antifluorite Mg$_{2}$Si by CHGNet 0.3.0 (machine-learned potential) -> volume per atom 21 Å³/atom; vs expt.: volume 21.22 Å³/atom (diffraction)
ZnPb$_{2}$Se$_{3}$ [P-3m1] by r²SCAN -> volume per atom 26 Å³/atom
In2SbTe [P4/mmm] by r²SCAN -> volume per atom 29 Å³/atom
Sr$_{2}$Ge [Fm-3m] by r²SCAN -> volume per atom 37 Å³/atom; vs expt.: Sr2Ge (Pnma): volume 33.67 Å³/atom (diffraction)
AgNiP [P-6m2] by PBEsol -> volume per atom 14 Å³/atom
LaZn$_{4}$Si$_{3}$ [P4/mmm] by r²SCAN -> volume per atom 18 Å³/atom
NaCaLuH$_{6}$ [P-6], at 2.5 gigapascals by HSE06 -> volume per atom 10 Å³/atom
ZrAu$_{2}$CuZn$_{2}$ [C2/m] by PBEsol -> volume per atom 16 Å³/atom